[r²SCAN] Ge1 Si3 W2 [Amm2], -1.2% [100] uniaxial strain: density of states within about 0.2 eV of the Fermi level = 0.085 states/eV per atom, energy relative to the unstrained cell = 3.031 meV/atom, uniaxial stress, positive in tension = -5.697 GPa
[r²SCAN] copper gallium nitride Cu4Ga2N [I4_1/amd]: density of states within about 0.4 eV of the Fermi level = 0.358 states/eV per atom
[MACE-MPA-0 (machine-learned potential)] hafnium gallium nitride Hf8GaN4 [I4/m]: elastic constant C11 = 180.0 GPa, elastic constant C12 = 183.7 GPa, elastic constant C13 = 109.4 GPa, elastic constant C33 = 312.1 GPa, elastic constant C44 = 94.96 GPa
[PET-OMat-S (machine-learned potential)] Hg4 S1 Se3 [P3m1]: elastic constant C44 = 13.15 GPa, Poisson's ratio (Hill average) = 0.345, longitudinal speed of sound in a polycrystal = 2.897 km/s, transverse speed of sound in a polycrystal = 1.409 km/s, elastic Debye temperature = 151.9 K
[DD-RSH-CAM] GaAl3P2Sb2 [Amm2], -1% uniaxial strain along [001]: calculated band gap = 1.14 eV
[r²SCAN+rVV10] tin antimonide [R3m]: density of states within about 0.2 eV of the Fermi level = 0.090 states/eV per atom, shear modulus (Hill average) = 16.28 GPa, Young's modulus (Hill average) = 41.14 GPa, elastic constant C11 = 72.94 GPa, elastic constant C12 = 24.60 GPa, elastic constant C13 = 14.60 GPa
[vdW-DF-cx] Zr2CrWTa4C8 [P-1]: density of states within about 0.4 eV of the Fermi level = 0.353 states/eV per atom, spin polarisation near the Fermi level = 0.39 %, largest spin moment on one atom = 2.000 μB
[GFN1-xTB (tight binding)] aluminum gallium nitride AlGa3N4 [Pmm2]: bulk modulus = 97 GPa
[GGA-PBEsol] PuCo2 intermetallic [Fd-3m] (remark: doubtful): net moment = 1.10 μB/atom
[PET-MAD-S 1.6 (machine-learned potential)] CaPt2GaPb intermetallic [P4/nmm], biaxial ε_∥ = -0.8%, (001) plane: energy relative to the unstrained cell = 0.313 meV/atom, mean in-plane stress, positive in tension = -0.348 GPa
[PET-MAD-S 1.6 (machine-learned potential)] iridium indium sulfide IrInS4 [P2/m], in the IrAuS4 lattice: bulk modulus = 56 GPa
[r²SCAN] Sc4RhCu2Sn [R-3m]: density = 5.968 g/cm³, mean distance to the nearest neighbour = 2.759 Å, lattice constant a = 4.697 Å, lattice constant c = 23.08 Å, mean distance from the Sn site to its 14 nearest neighbours = 3.116 Å
[rMS-RPBEl] Cr2W5 intermetallic [C2/m], biaxial ε_∥ = +2.4%, (010) plane: density of states within about 0.2 eV of the Fermi level = 0.519 states/eV per atom
[GGA-PBEsol] B2 ScCu [Pm-3m]: volume = 16.6 Å³/atom; vs measured: volume 17.26 Å³/atom (diffraction)
[MEAM (force field)] Co3Ni2 intermetallic [P4/mmm], biaxial ε_∥ = +1.5%, (110) plane: volume = 11.2 Å³/atom
[HSE] bismuth niobate [Cmc2_1], biaxial ε_∥ = +1.5%, (001) plane: calculated band gap = 3.62 eV; vs measured: unstrained BiNbO4 (phase not stated): band gap 3.5 eV
[r²SCAN] tantalum niobium nitride TaNbN2 [P-3m1], (11-20) plane strained biaxially by +1.5%, remaining dimensions unchanged: mean distance to the nearest neighbour = 2.244 Å, shortest distance from Nb to its first shell of neighbours = 2.282 Å, longest distance from Nb to its first shell of neighbours = 2.288 Å
[PET-OMat-S (machine-learned potential)] strontium iridium palladium oxide SrIrPdO6 [P312]: volume = 14.4 Å³/atom
[r²SCAN] Ba1 Bi1 P1 S4 [C2/m], in the BaBiBS4 lattice: density of states within about 0.4 eV of the Fermi level = 0.188 states/eV per atom
[PET-OMat-S (machine-learned potential)] lithium magnesium iodide Li2MgI4 [Cmmm] (remark: without LO-TO splitting): top optical phonon = 279 cm-1
[DFT-LDA] lead silicide PbSi2 [P3m1]: calculated band gap = 0.00 eV
[HSE] lead cadmium sulfide PbCd2S3 [C2/c]: calculated smallest direct gap = 1.833 eV
[DFT-LDA] PuAl3 [Pm-3m] (remark: not the ground state): energy of formation = -0.30 eV/atom; vs measured: PuAl3 (9-layer polytype, R-3m): formation enthalpy -180.7 kJ/mol (solution calorimetry)
[GGA-PBEsol] ZnPd2In intermetallic [P6_3/mmc]: energy of formation = -0.36 eV/atom
[r²SCAN+rVV10] Ge2SeTe [Pm]: density = 5.420 g/cm³, mean distance to the nearest neighbour = 2.625 Å
[HSE] cadmium platinum gallium germanide Cd3PtGa3Ge2 [P-62m] (remark: doubtful): density of states within about 0.2 eV of the Fermi level = 0.272 states/eV per atom
[GGA-PBEsol] Pb4BiSbBr2 [P2/m]: energy of formation = -0.36 eV/atom
[DFT-LDA] P1 Se5 Zr4 [C2/m]: density of states within about 0.2 eV of the Fermi level = 0.348 states/eV per atom
[BEEF-vdW] C8H12O4 [P-1]: volume = 8.9 Å³/atom; vs measured: volume 8.54 Å³/atom (298 K, diffraction)
[r²SCAN] Hg3 Pb2 S4 Se1 [Imm2] (remark: doubtful): mean electron mass = 0.43 m_e
[GAM] Co3CuIn2 intermetallic [P3m1], P = 4.5 GPa: calculated band gap = 0.00 eV
[GGA-PBEsol] Al6PAs5 [R3], on the lattice of Ga6PAs5: calculated smallest direct gap = 1.850 eV